[DFT (LDA)] orthorhombic IrWO5 in Amm2: theoretical band gap = 0.0 eV
[hybrid DFT (HSE06)] InAlSb2 in I-42d, +1% biaxial strain in the (001) plane: theoretical band gap = 1.1 eV
[PBE0] cubic InF3 in Pm-3m: theoretical band gap = 6.6 eV; vs experiment: InF3 (R-3c): band gap = 8.2 eV
[DFT (PBE)] orthorhombic WMo2 in Fmmm, +3% uniaxial strain along [001]: theoretical band gap = 0.0 eV
[DFT (r2SCAN)] orthorhombic Ba4AlFeNb2O12 in Amm2, +4.5% uniaxial strain along [010]: theoretical band gap = 0.7 eV
[HSE06@PBE] Mg2Cd4S3Se3 in P3m1: theoretical band gap = 1.9 eV
[DFT (PBEsol)] tetragonal LiFeF4 in I41/amd, at 5 GPa (remark: not the ground state): theoretical band gap = 0.8 eV
[DFT (LDA)] rhombohedral AgAlO2 in R3m: theoretical band gap = 1.2 eV; vs experiment: AgAlO2 (Pna21): band gap = 2.83 eV